Simulation summary

NiPtGe₂ (No. 31), ε_[001] = +2%, uniaxial; DFT-PBE; DOS(EF) 0.359 states/eV per atom; ΔE vs. the undeformed cell 1.971 meV atom⁻¹; uniaxial stress (tension positive) 2.092 GPa
δ′-niobium nitride, -2% equibiaxial strain in (112̄0); DFT-r2SCAN; DOS(EF) 0.176 states/eV per atom; mean Fermi speed 5.139 10⁵ m/s
NbHfPb₂O₆ (No. 123), ε_[001] = -0.5%, uniaxial; DFT-PBE (remark: doubtful); DOS(EF) 0.404 states/eV per atom
rock-salt VO (Fm-3m), on the lattice of VN; DFT (LDA); DOS(EF) 1.042 states/eV per atom; mean Fermi speed 4.943 10⁵ m/s; stiffness matrix element C11 683.4 GPa; stiffness matrix element C12 178.9 GPa; stiffness matrix element C44 -74.49 GPa; largest on-site spin moment 0.000 μ_B
vanadium nitride (No. 129), at 2 gigapascals; LDA (VWN); DOS(EF) 0.775 states/eV per atom; mean Fermi speed 4.528 10⁵ m/s
potassium hexachlorotungstate(IV) (No. 225), at 1 gigapascals; WC; DOS(EF) 1.135 states/eV per atom
nickel (No. 225); DFT-PBEsol; DOS(EF) 1.728 states/eV per atom; mean Fermi speed 2.885 10⁵ m/s; spin polarization around the Fermi energy -79.76 %; largest on-site spin moment 0.693 μ_B; vs measured: ordered moment 0.6 μB (fcc, for Ni, 0 K, neutron diffraction)
MoTaS₂Se₂ (No. 156); rev-vdW-DF2; DOS(EF) 0.499 states/eV per atom
4H-copper (No. 194), ε_[112̄0] = +0.5%, uniaxial; DFT (LDA); DOS(EF) 0.300 states/eV per atom; mean Fermi speed 9.880 10⁵ m/s; ΔE vs. the undeformed cell 0.108 meV atom⁻¹; uniaxial stress (tension positive) 0.740 GPa
ordered Sn₀.₅Ge₀.₅ (No. 194), at 6 gigapascals; revPBE; DOS(EF) 0.522 states/eV per atom
rock-salt ZrC (Fm-3m); r2SCAN+rVV10; DOS(EF) 0.135 states/eV per atom; Hill shear modulus 174.1 GPa; VRH Young's modulus 418.6 GPa; stiffness matrix element C11 485.1 GPa; stiffness matrix element C12 108.6 GPa; stiffness matrix element C44 165.3 GPa; vs measured: shear modulus 170 GPa (cubic, polycrystal, 293 K), Young's modulus 407 GPa (cubic, polycrystal, 293 K), C11 470 GPa (roughly, at room temperature, from phonon dispersion curves), C12 98.7 GPa (cubic, single crystal, 298 K), C44 159 GPa (rock salt, single crystal)
NbTiBa₂O₆ (No. 123), ε_[100] = +1%, uniaxial; vdW-DF-cx; DOS(EF) 0.203 states/eV per atom; ΔE vs. the undeformed cell 1.185 meV atom⁻¹; uniaxial stress (tension positive) 2.819 GPa